Compound, Space group, Case, experiment, Method, Remark, Result
Pt2Rh, I4/mmm, -, -, r2SCAN, -, crystal density 18.48 g/cm³; mean nearest-neighbour (NN) spacing 2.729 angstrom; lattice constant a 2.749 angstrom; lattice constant c 11.73 angstrom; average Rh-site bond length (12 nearest neighbors) 2.735 angstrom
Cu2Al2STe3, C2, -, -, mBEEF, -, hole eff. mass (directional harmonic avg.) 0.372 m_0
Sb₂OSe₂, Cmc2₁, -, -, r2SCAN, -, average electron effective mass 0.25 m_0
MgGa₂HfO₆, R3, -, -, WC, -, V/N 10.7 A^3/atom
Mo₂Ru₃Ir₂Rh, Amm2, -, -, HSE03+SOC, -, V/N 13.9 A^3/atom
rhombohedral BFO, -, -, "a = 5.564, c = 13.835 Å (296 K, diffraction), density = 8.33 g/cm³ (rhombohedral R3c, powder, X-ray density, XRD Rietveld)", HSE06, -, lattice constant a 5.577 angstrom; lattice constant c 13.98 angstrom; crystal density 8.276 g/cm³; mean nearest-neighbour (NN) spacing 2.002 angstrom; distance from oxygen to the closest atom in its first coordination shell 1.944 angstrom; maximum distance from O to its first-shell neighbors 2.552 angstrom
BaPdP2, Cmcm, -, -, optB88-vdW, -, mean density of states in a window of roughly ±0.2 eV centred on E_F 0.338 states/eV per atom
Td-tungsten(IV) selenide, -, -, WSe2 (P63/mmc): formation enthalpy = -185.3 kJ/mol (298 K), rVV10, -, ΔE_f -0.38 eV per atom
NiRhPt4Al6, I4/mmm, -, -, r2SCAN, -, mean density of states in a window of roughly ±0.4 eV centred on E_F 0.350 states/eV per atom
V₂Pt₃Zn, P4/mmm, -0.75% uniaxial strain along [001], -, SevenNet-l3i5 (machine-learned potential), -, lowest optical phonon frequency at Γ (imaginary shown as negative) 61.82 cm^-1
Fe₂Al₃Ga, C2, "+1% biaxial strain in the (001) plane, other dimensions held", -, HLE17, -, calculated energy gap 0.00 eV
chalcopyrite zinc tin nitride, -, -1% biaxial strain in the (001) plane, -, PBEsol, -, energy relative to the unstrained structure 1.409 meV/atom; mean in-plane stress (negative in compression) -1.704 GPa
chalcopyrite AGS, -, -4.5% biaxial strain in the (001) plane, -, optB88-vdW, -, energy relative to the unstrained structure 16.76 meV/atom; mean in-plane stress (negative in compression) -2.766 GPa
AuAg₄, I4/m, at 5 GPa, -, PBEsol, -, V/N 16.1 A^3/atom
Gd₂O₂Se (gadolinium oxyselenide), P3̄m1, -, -, PBEsol, -, net spin moment 2.80 μB per atom
ZnS (zinc(II) sulfide), P3m1, "+2% biaxial strain in the (10-10) plane, other dimensions held", -, Stillinger-Weber (force field), -, energy relative to the unstrained structure 7.569 meV/atom; mean in-plane stress (negative in compression) 2.947 GPa
Ca₂SbI, R3̄m, -, -, PBEsol, -, Debye temperature Θ_D from the average sound velocity 204.1 K
Nb₂S, P4/nmm, -, -, HSE06+D3(BJ), -, mean density of states in a window of roughly ±0.4 eV centred on E_F 0.411 states/eV per atom
Fe₃Ni₃SbAs₂, P6̄2m, -, -, r2SCAN, not the ground state, V/N 13.8 A^3/atom
WSe₃ (tungsten triselenide), Pm3̄m, +1.6% biaxial strain in the (001) plane, -, PBEsol, -, V/N 30.0 A^3/atom
CaS2, I4/mcm, -, -, PET-OMAD-S (machine-learned potential), -, lowest optical phonon frequency at Γ (imaginary shown as negative) 97.08 cm^-1; isotropic average of the lattice thermal conductivity tensor at 300 K 6.453 W/m·K; basal-plane (⊥ c) lattice thermal conductivity at T = 300 K 6.886 W/m·K; phonon thermal conductivity along the c-axis at 300 K 5.588 W/m·K; average lattice thermal conductivity of the isotopically pure crystal at 300 K 6.562 W/m·K
ScInSb2Se6, Pm, -, -, HSEsol, -, calculated energy gap 0.43 eV
Zr2TaC3, Immm, -, -, HISS, -, calculated energy gap 0.00 eV
Co4Cu5, I4/mmm, on the lattice of Co4Pt5, -, LDA, -, net spin moment 0.75 μB per atom
Ag₄CuNCl₂, Immm, -, -, HSE12s, -, calculated energy gap 1.26 eV
WSSe, R3m, +0.5% biaxial strain in the (0001) plane, "WSSe (alloy, P63/mmc): optical gap = 1.77 eV (1 layer, micro-photoluminescence peak)", B3LYP, -, calculated min. direct gap 2.604 eV
Pb₂Cd₂S₃Te, Cm, -, -, PBEsol, -, B_0 54 GPa
TiTa₂VC₃, R3m, -, -, r2SCAN, -, V/N 11.5 A^3/atom
Hf₂SiO, P6₃/mmc, -, -, r2SCAN, -, V/N 14.5 A^3/atom
PdO₂ (palladium(IV) oxide), P6₃mc, -, -, LDA, -, calculated min. direct gap 1.387 eV
RuPt₂Al₄, R3̄m, "+2% uniaxial strain along [0001], other dimensions held", -, v2-sregTM, -, mean density of states in a window of roughly ±0.2 eV centred on E_F 0.261 states/eV per atom
monoclinic Cu₂SiS₃, Cc, +1.5% biaxial strain in the (001) plane, unstrained Cu2SiS3 (Cc): band gap = 2.56 eV (powder), LDA, -, calculated energy gap 1.11 eV